{"compound": "tetragonal BaRhSnGe2", "space_group": "I4mm", "method": "AM05", "V/N [Å^3/atom]": 22}
{"compound": "rhombohedral MgLa2TiO6", "space_group": "R-3", "method": "SOGGA", "V/N [Å^3/atom]": 12, "observed": "MgLa2TiO6 (P21/c): volume = 12.10 Å³/atom (diffraction)"}
{"compound": "orthorhombic HfGa5", "space_group": "Cmmm", "method": "HSE06", "V/N [Å^3/atom]": 17}
{"compound": "monoclinic Ga3P2As", "space_group": "C2/m", "method": "PET-OMAD-S (machine-learned potential)", "V/N [Å^3/atom]": 21}
{"compound": "tetragonal ordered Cd0.25Zn0.75O", "space_group": "P-4m2", "method": "SCAN0", "V/N [Å^3/atom]": 13}
{"compound": "cubic ordered MgTe0.75Se0.25", "space_group": "Pm-3m", "method": "r2SCAN-L", "V/N [Å^3/atom]": 25}
{"compound": "orthorhombic YRh2B2C", "space_group": "Fmmm", "method": "HSE06", "V/N [Å^3/atom]": 12}
{"compound": "alpha-nitrogen (N)", "method": "HSE06+D3", "V/N [Å^3/atom]": 21}
{"compound": "hexagonal Ta2ZrN3", "space_group": "P-62c", "method": "LAK", "V/N [Å^3/atom]": 12}
{"compound": "tetragonal LaY2Ga", "space_group": "P4/mmm", "method": "r2SCAN+D3(BJ)-ATM", "V/N [Å^3/atom]": 29}
{"compound": "rhombohedral Cd4MgS4Se", "space_group": "R3m", "system": "+2.4% (11-20) biaxial strain", "method": "PBEsol", "V/N [Å^3/atom]": 26}
{"compound": "monoclinic Mg2C3", "space_group": "C2/m", "method": "r2SCAN", "V/N [Å^3/atom]": 11}